DFT results

When tetragonal caesium lead bromide (P4/mbm, no. 127) (under biaxial strain of -1.2% in the (001) plane) is calculated with PBEsol, the cell volume per atom is 38.5 Å³ per atom. In the lab, unstrained CsPbBr3 (Pnma) shows a volume of 39.66 Å³/atom (293 K, diffraction).
When SrCd3Au4 (P3m1) is calculated with r²SCAN, the cell volume per atom is 23.1 Å³ per atom.
We ran PET-OMat-S (machine-learned potential) on tetragonal magnesium nickel carbide (MgNiC2) (P4/nmm, no. 129) and found that its ΔHf is 0.20 eV atom⁻¹.
We ran HSE06 on tetragonal Li2MgGeS4 (I-4, no. 82) and found that its ΔHf is -1.14 eV atom⁻¹.
When La2Te2HF (P-6m2) is calculated with PET-MAD-S 1.6+D3(BJ) (machine-learned potential), the Hill shear modulus is 44.11 GPa, the Hill Young's modulus EH is 109.4 GPa, the c11 is 133.4 GPa, the c12 is 55.30 GPa, the c13 is 33.12 GPa and the c33 is 124.6 GPa.
We ran rVV10 on monoclinic C3H6N8O (P2_1/c, no. 14) (at p = 1 GPa) (remark: without LO-TO splitting) and found that its highest phonon wavenumber at q = 0 (without LO–TO splitting) is 3293 cm⁻¹.
We ran HSE06+BSE on rhombohedral cadmium metasilicate (R-3, no. 148) and found that its index of refraction at 589 nm (excitons included) is 1.953. In the lab, CdSiO3 (orthorhombic) shows a refractive index of 1.739 (at 589 nm, single value listed).
When monoclinic CoNiGa2 intermetallic (Pm, no. 6) is calculated with r²SCAN, the density of electronic states g(E) within roughly 0.2 eV on either side of the Fermi level is 0.473 states/eV per atom and the average band velocity magnitude at EF is 4.325 10⁵ m/s.